Computed values

Q: What does r²SCAN+D3(BJ) give for 1T-NbSe2 (#164) (under +5.4% shear between [11-20] and [0001])?
A: The computed band gap is 0.0 eV.
In the lab, unstrained NbSe2 (2H, P63/mmc) shows a band gap of 0 eV (a metal, no gap).

Q: What does DFT (LDA) give for Sc2CoAg (P4/mmm) (at 1.5 GPa)?
A: The computed band gap is 0.0 eV.

Task: estimate the hybrid DFT (HSE06) result for Y3MgN (#221) ((001) biaxial strain, ε = -3%).
Answer: computed band gap 0.0 eV

Q: What does vdW-DF3-opt1 give for AlFeGe (#129)?
A: The computed band gap is 0.0 eV.

Task: estimate the AM05 result for InCuIrHf (#216).
Answer: computed band gap 0.0 eV

Task: estimate the HSE06+D3(BJ) result for Bi3ScSe4Te2 (#8).
Answer: computed band gap 1.1 eV

Task: estimate the DSH result for B2PAs (P-4m2) (at 4 GPa).
Answer: computed band gap 1.8 eV

Task: estimate the HISS result for LaSrGe4 (#119).
Answer: computed band gap 0.0 eV

Q: What does hybrid DFT (HSE06) give for Mo3HfC4 (#65)?
A: The computed band gap is 0.0 eV.

Task: estimate the r²SCAN+D3(BJ) result for Al2CO (P-4m2).
Answer: computed band gap 1.5 eV

Q: What does DD-RSH-CAM give for Li2RbCsI4 (#44)?
A: The computed band gap is 6.2 eV.

Task: estimate the DFT (r2SCAN) result for SnPb2GeP4 (#82) (fixed Cd2SnGeP4 cell).
Answer: computed band gap 0.0 eV

Task: estimate the hybrid DFT (HSE06) result for LaCaPS (#160).
Answer: computed band gap 1.5 eV

Q: What does PBEsol0 give for NaBO2 (#15)?
A: The computed band gap is 7.5 eV.

Task: estimate the hybrid DFT (HSE06) result for InCuSr2O3Se (#129) (fixed Sr2CuInO3S cell).
Answer: computed band gap 1.9 eV
Experimentally, unstrained InCuSr2O3Se (P4/nmm) has a band gap of 1.88 eV (powder, diffuse reflectance).

Q: What does DFT (r2SCAN) give for ThSi2-type YSi2 (I41/amd) (+1.5% uniaxial strain along [100])?
A: The computed band gap is 0.0 eV.
Experiment gives unstrained YSi2 (phase not stated) a band gap of 0 eV (metallic, no gap).

Q: What does hybrid DFT (HSE06) give for Pt2RhSc (#123) (uniaxially strained by +1% along [100])?
A: The computed band gap is 0.0 eV.

Task: estimate the DFT (PBEsol) result for CrFePt2Pd2Cu2 (C222) (remark: not the ground state).
Answer: computed band gap 0.0 eV

Task: estimate the AK13 result for TaAlBa2O6 (#225) (uniaxially strained by +1% along [001]).
Answer: computed band gap 4.1 eV

Q: What does DD-r²SCANH give for Cu2SrBaS2F2 (#99)?
A: The computed band gap is 3.5 eV.

Task: estimate the DFT (LDA) result for RuTa2 (#140).
Answer: computed band gap 0.0 eV

Task: estimate the DD-r²SCANH result for NbInF6 (#225).
Answer: computed band gap 6.7 eV

Q: What does DFT (LDA) give for TiZrHfBa3O9 (#156) (biaxially strained by +2% in the (0001) plane, cell otherwise fixed)?
A: The computed band gap is 2.4 eV.

Q: What does hybrid DFT (HSE06) give for Li10N3Br (#187) (biaxially strained by +2% in the (0001) plane, cell otherwise fixed)?
A: The computed band gap is 2.4 eV.